Calculated properties

Task: estimate the r2SCAN result for tetragonal La4Ni3O10 (space group No. 139).
Answer: enthalpy of formation -2.68 eV per atom

Q: What does r2SCAN give for monoclinic Li2PtO2 (space group No. 12)?
A: The enthalpy of formation is -1.39 eV per atom.

Task: estimate the r2SCAN result for rhombohedral Ni2BeSi2P (space group No. 160).
Answer: enthalpy of formation -0.38 eV per atom

Q: What does r2SCAN give for Li2S (space group P63/mmc)?
A: The enthalpy of formation is -1.37 eV per atom.
As measured, Li2S (Fm-3m) has a formation enthalpy of -440 kJ/mol (298 K, thermochemical tables).

Q: What does r2SCAN give for tetragonal KTcO(PO4) (space group No. 91)?
A: The enthalpy of formation is -2.17 eV per atom.

Q: What does r2SCAN give for orthorhombic Cs2Au2SnS4 (space group No. 70)?
A: The enthalpy of formation is -0.85 eV per atom.

Q: What does r2SCAN give for orthorhombic KCuCrS3 (space group No. 63)?
A: The enthalpy of formation is -0.90 eV per atom.

Task: estimate the r2SCAN result for MnFeS2 (space group Pccm).
Answer: enthalpy of formation -0.74 eV per atom

Q: What does r²SCAN+rVV10 give for CsScCl3 (space group P63/mmc)?
A: The enthalpy of formation is -2.37 eV per atom.

Q: What does r²SCAN+rVV10 give for Cs2RbAg3Bi2 (space group R-3m)?
A: The enthalpy of formation is -0.30 eV per atom.

Q: What does r2SCAN give for hexagonal CaAuP (space group No. 187)?
A: The enthalpy of formation is -0.99 eV per atom.

Task: estimate the r2SCAN result for hexagonal Th4Pa3Rh3 (space group No. 186).
Answer: enthalpy of formation -0.47 eV per atom

Task: estimate the r2SCAN result for orthorhombic LiFeO2 (space group No. 58).
Answer: enthalpy of formation -1.84 eV per atom
Experiment gives LiFeO2 (cubic, Fm-3m) a formation enthalpy of -769 kJ/mol (298 K).

Q: What does r²SCAN+rVV10 give for cubic Cs2KSb (space group No. 225)?
A: The enthalpy of formation is -0.46 eV per atom.

Task: estimate the r2SCAN result for monoclinic MgBe2Nb2S6 (space group No. 6).
Answer: enthalpy of formation -1.34 eV per atom

Q: What does PBE give for Pt3Al3Si4 (space group Im-3m)?
A: The enthalpy of formation is -0.57 eV per atom.